Q: What does DFT-PBE give for hexagonal Ta2CN (P-6m2) (superlattice period 2 + 2)?
A: The volume is 11.3 Å³ per atom.

Task: estimate the BLYP result for tetragonal Mn2Al2SiGe (P4mm) (superlattice period 1 + 1).
Answer: density of states within about 0.4 eV of the Fermi level 0.532 states/eV per atom, spin polarisation near the Fermi level -44.12 % and largest spin moment on one atom 1.634 μB

Task: estimate the PET-OMat-S (machine-learned potential) result for Li2Ag4SnGe (P4/mmm) (1 + 1 superlattice).
Answer: volume 17.7 Å³ per atom

Task: estimate the GFN1-xTB (tight binding) result for trigonal ZrWSSe3 (P-3m1) (superlattice period 2 + 2) (remark: doubtful: it relaxed to a cell whose proportions differ from the given one's by over 8%).
Answer: volume 20.6 Å³ per atom

Task: estimate the PBE+D3(BJ) result for a 2D sheet of InSbSeTe2 (bilayer, one layer rotated by 180°, Te directly above In) (remark: doubtful).
Answer: electron affinity 5.25 eV

Task: estimate the r²SCAN+D3(BJ) result for a 2D sheet of InGaTe2 (bilayer, parallel stacking, Te above a hollow site) (remark: doubtful).
Answer: electron affinity 4.12 eV

As measured, Co (Fm-3m) has a = 3.54 Å and a density of 8.7 g/cm³ (β, fcc (A1), 291 K).
Task: estimate the DFT-PBE result for Co (Fm-3m).
Answer: lattice constant a 3.523 Å, density 8.949 g/cm³, mean distance to the nearest neighbour 2.491 Å and mean distance from Co to its 12 nearest neighbours 2.491 Å

Task: estimate the PET-OMAD-S (machine-learned potential) result for trigonal ScInN2 (P3m1) (superlattice period 1 + 1).
Answer: formation energy -0.89 eV per atom